K2C6O4Br2·2H2O (P21/c): calculated and measured properties

Volume
- calculated, r²SCAN+rVV10: 12.89 Å³/atom
- lab: 13.57 Å³/atom (293 K, diffraction)